First-principles data

compound & space group & method & V/N [Å³/atom] & experimental value \\
\hline
potassium indium sulfide KInS$_{2}$ & C2/c, no. 15 & r²SCAN+D4 & 28.0 & volume 27.91 Å³/atom (diffraction) \\
Mg2Cu & Fddd & BEEF-vdW & 18.6 & volume 18.22 Å³/atom (diffraction) \\
CsCl-type zirconium cobalt & - & revPBE+D3 & 15.5 & volume 16.29 Å³/atom (diffraction) \\
La2O2Te & I4/mmm & revPBE & 23.1 & volume 22.26 Å³/atom (diffraction) \\
rock-salt argentous fluoride & - & HSE06+D3 & 14.9 & volume 14.89 Å³/atom (diffraction) \\
chalcopyrite copper aluminum selenide & - & r²SCAN+rVV10 & 21.4 & volume 21.54 Å³/atom (diffraction) \\
NaCl-type ytterbium(III) phosphide & - & vdW-DF-cx & 21.3 & volume 21.39 Å³/atom (diffraction) \\
orthorhombic holmium orthocobaltite & - & r²SCANh & 10.0 & volume 10.27 Å³/atom (diffraction) \\
orthorhombic platinum monosilicide & Pnma, no. 62 & RPBE & 15.6 & volume 14.95 Å³/atom (diffraction) \\
gamma-CuTi-type AgZr & - & r²SCAN+D4 & 19.9 & volume 19.85 Å³/atom (diffraction) \\
rock-salt SrO & Fm-3m & B3LYP & 17.6 & volume 17.18 Å³/atom (diffraction) \\
ruthenia & Pa$\bar{3}$, no. 205 & MS2 & 9.4 & RuO2 (P42/mnm): volume 10.45 Å³/atom (diffraction) \\
vacancy-ordered double perovskite rubidium hexabromostannate(IV) & Fm$\bar{3}$m, no. 225 & LDA & 30.6 & - \\
monoclinic diarsenic tritelluride & - & HSE06+D3 & 26.6 & volume 28.25 Å³/atom (diffraction) \\
rubidium copper vanadium sulfide Rb$_{2}$CuVS$_{4}$ & Fddd, no. 70 & MS2 & 26.7 & volume 26.55 Å³/atom (293 K, diffraction) \\
intermetallic HoAu$_{2}$ & I4/mmm, no. 139 & PBE0 & 20.5 & volume 20.15 Å³/atom (diffraction) \\
cubic perovskite strontium metagermanate & - & PBE+D3 & 11.2 & SrGeO3 (C2/c): volume 15.91 Å³/atom (293 K, diffraction) \\
KSi2P3 & C2/c & r²SCAN+D3 & 22.1 & volume 22.44 Å³/atom (296 K, diffraction) \\
hafnium silicide Hf$_{3}$Si$_{2}$ & P4/mbm, no. 127 & r2SCAN & 17.9 & - \\
α-thorium dicarbide & C2/c, no. 15 & vdW-DF3-opt2 & 15.4 & volume 14.69 Å³/atom (diffraction) \\
portlandite (calcium dihydroxide) & - & PET-MAD (a learned potential that was trained on r²SCAN), at its own relaxed structure and not DFT's & 10.8 & volume 10.96 Å³/atom (298 K, diffraction) \\
L21 GaVMn$_{2}$ & - & PBEsol & 11.8 & volume 14.15 Å³/atom (diffraction) \\
o-silicon monophosphide & - & MACE-MPA-0 (a learned potential that was trained on PBE), at its own relaxed structure and not DFT's & 21.6 & volume 20.64 Å³/atom (293 K, diffraction) \\
strontium gold silicide SrAuSi$_{3}$ & I4mm, no. 107 & PBE+D3 & 18.9 & - \\
pyrochlore neodymium zirconium oxide & - & PBE+D3 & 13.9 & volume 13.86 Å³/atom (diffraction) \\
C54-titanium disilicide & - & PET-MAD (a learned potential that was trained on r²SCAN), at its own relaxed structure and not DFT's & 13.8 & volume 14.14 Å³/atom (diffraction) \\
Hg$_{3}$AsS$_{4}$Br & P6$_{3}$mc, no. 186 & vdW-DF-cx & 24.6 & - \\
cadmium telluromolybdate & P$\bar{4}$2$_{1}$m, no. 113 & BLYP & 16.1 & volume 14.05 Å³/atom (diffraction) \\
Nb$_{2}$Cs$_{3}$AsSe$_{11}$ & Cc, no. 9 & r²SCAN+rVV10 & 31.2 & volume 31.08 Å³/atom (diffraction) \\
β-PbO2 & P42/mnm & PBE & 14.8 & volume 13.88 Å³/atom (diffraction) \\
Y-124 & Cmmm, no. 65 & revTPSS & 13.3 & volume 13.42 Å³/atom (11 K, diffraction) \\
Cu$_{3}$Bi$_{6}$S$_{10}$I & Pnma, no. 62 & HSEsol & 23.2 & volume 23.98 Å³/atom (296 K, diffraction) \\